Computed values

- Cd5S3Se2 in Cm, Bi substituting for Se (site 2 of 2), 25% Bi: r²SCAN (remark: doubtful) net spin magnetisation per cell 0.333 μB, maximum local spin moment 0.075 μB
- SnPtSe4 in C2/m, sheet, 1 layer: rev-vdW-DF2 CBM depth below vacuum 4.87 eV
- Mg4P2Se in #123: LDA DOS within ~0.4 eV of E_F 0.392 states/eV per atom
- A15 Nb3Pt in #223, neutral interstitial H (H_i), 32-atom supercell, Pt-rich conditions: PBEsol energy of formation -0.03 eV
- NbWS4, neutral vacant S site (Va_S) (next to 2 Nb and 1 W) in a sheet, 36-atom host supercell, chemical potentials taken from the elemental phases: PBEsol energy of formation 2.94 eV
- Ba2SeS in #123: PET-OMat-S (machine-learned potential) mean atomic volume 35.6 Å3/atom
- Hf3ZrC2N2 in I4/mmm: TPSS DOS within ~0.4 eV of E_F 0.229 states/eV per atom
- zinc-blende GaP in F-43m, Sb substituting for P, 1 in 16: PBEsol ΔE_sub 1.00 eV
- ZrSeTe in #156, 2D sheet, 4-layer: PBE+D3(BJ) mean distance to the closest neighbouring atom 2.747 Å, thickness between the outermost atoms 22.45 Å, mean interlayer distance 6.339 Å
- CsK3Ag4O4 in #44: HSE06 theoretical energy band gap 2.91 eV
- CaC2-type gadolinium dicarbide: PBEsol (remark: not the ground state) mean atomic volume 14.0 Å3/atom
- boron nitride in #42, 2D sheet, 1 monolayer: r2SCAN+rVV10 ionisation energy 6.05 eV
- caesium lead bromide in #38: PBEsol mean atomic volume 39.2 Å3/atom [experiment: CsPbBr3 (Pnma): volume 39.66 Å³/atom (293 K, diffraction)]
- Sr2HfZrO6(100) slab in #87, film 8.6 angstroms in thickness: PW91 theoretical energy band gap 3.84 eV
- Ga2AlSb3 in #156: r²SCAN mean atomic volume 29.1 Å3/atom
- MnP in Pnma, (100) surface, 7.7 Å film: PBEsol DOS within ~0.2 eV of E_F 0.850 states/eV per atom, electron spin polarization in an energy window around E_F -6.95 %, maximum local spin moment 2.108 μB
- BiSbTe3 in #10: PBE+D3(BJ) mean atomic volume 33.0 Å3/atom
- AlB2-type scandium diboride(10-11) slab, film 10.7 angstroms in thickness: PBEsol DOS within ~0.2 eV of E_F 0.350 states/eV per atom
- elemental silicon(001) slab, 16.3 Å thick hydrogen-passivated film: PBEsol centre-to-centre vertical distance between the film's highest and lowest atoms other than hydrogen 14.89 Å, closest contact distance among atoms other than hydrogen 2.342 Å
- rock-salt lead monoselenide(001) slab, film 18.3 angstroms in thickness: PBE theoretical E_g^dir 0.906 eV [experiment: bulk PbSe (rocksalt, Fm-3m): smallest direct gap 0.29 eV (300 K, direct)]
- alpha′-Ag3In in #221, Au at the Ag position (Au_Ag), 1 of 24 replaced: PBEsol ΔE_sub -0.22 eV
- tetragonal Fe2As in P4/nmm, (100) surface, 9.2 Å film: PBE work function 4.57 eV
- W3MoS4Te3Se in #6: r2SCAN+D3(BJ) theoretical energy band gap 0.74 eV
- NbMo2(10-10) slab in #164, film 7.7 angstroms in thickness: r²SCAN work function 4.01 eV
- MgCdS2 in P3m1, (11-20) surface, 8.2 Å film: HSE06@PBE ionisation energy 7.02 eV
- SrTiO3 in P4/mmm, Ta substituting for Ti, under -0.75% of biaxial strain in the (001) plane, 1 in 8: MACE-MPA-0+D3(BJ) (machine-learned potential) ΔE_sub 0.26 eV
- WMoN2 in #194, neutral vacant Mo site (Va_Mo), 32-atom supercell: PBEsol average outward displacement of the defect's nearest neighbors 0.020 Å, max. displacement of host atoms 0.155 Å
- NbN in I41md: PBEsol theoretical energy band gap 0.28 eV [experiment: NbN (phase not stated): band gap 0 eV (a metal, no gap)]
- cubic barium zirconium oxide: LDA mean atomic volume 14.4 Å3/atom [experiment: volume 14.73 Å³/atom (diffraction)]
- Sn2SSe3 in #6, neutral Se self-interstitial (Se_i), 24-atom supercell: PBE+D3 theoretical width of the largest electronic gap close to E_F 0.448 eV, theoretical HOMO-LUMO energy gap ΔE_HL 0.448 eV
- Ti2CrN3(010) slab in #71, film 6.3 angstroms in thickness: PBE DOS within ~0.2 eV of E_F 0.366 states/eV per atom, electron spin polarization in an energy window around E_F 12.13 %, maximum local spin moment 2.380 μB
- PtCuSn2 in #187, neutral vacant Cu site (Va_Cu), 32-atom host supercell, chemical potentials taken from the elemental phases: PBEsol energy of formation 0.58 eV